Calculated properties

With HSE06+D3(BJ), we obtain for 1T-HfSe$_{2}$ (space group P-3m1) (+1.5% isotropic strain within the (0001) plane) a theoretical band-gap energy of 1.24 eV. In experiments on unstrained HfSe2 (P-3m1), the band gap is 1.1 eV.

With PET-OMAD-S (machine-learned potential), we obtain for MoV$_{4}$ (space group R-3m) (pressurized to 12 GPa) a cell volume per atom of 12.6 Å³ per atom.

Calculations on Al$_{2}$In$_{2}$Sc$_{3}$N$_{7}$ (space group R-3m) (+2% isotropic strain within the (0001) plane) with HSE06 hybrid DFT yield a theoretical band-gap energy of 1.78 eV.

Calculations on CuY$_{3}$Mg$_{3}$Si$_{2}$ (space group P-62m) with PET-OMat-S (machine-learned potential) yield a G$_{H}$ of 49.49 GPa, a VRH-averaged elastic modulus E of 120.0 GPa, an elastic constant C$_{11}$ of 128.6 GPa, an elastic constant C$_{12}$ of 26.44 GPa, an elastic constant C$_{13}$ of 51.66 GPa and an elastic constant C$_{33}$ of 108.2 GPa.

Calculations on Ga$_{3}$BP$_{4}$ (space group P-4m2) (+2.25% isotropic strain within the (001) plane) with MACE-MPA-0+D3(BJ) (machine-learned potential) yield an E$_{strain}$ of 6.195 meV per atom and an average in-plane stress (σ$_{xx}$ + σ$_{yy}$)/2 (tensile > 0) of 2.464 GPa.

With r2SCAN meta-GGA, we obtain for GaAs (space group P4$_{2}$/mnm) (+1.2% isotropic strain within the (001) plane) a softest optical mode frequency at q = 0 (negative if unstable) of 28.41 1/cm.

Calculations on MgCN$_{2}$ (space group R-3m) (uniaxially strained by -1% along [11-20]) with DFT (PBEsol) (remark: without LO-TO splitting) yield a highest optical phonon frequency at Γ of 2149 1/cm.

Calculations on Si$_{4}$C$_{3}$Ge (space group Pmm2) (pressurized to 3 GPa) with LAK yield a N(E) within ~0.2 eV of E$_{F}$ of 0.092 states/eV per atom.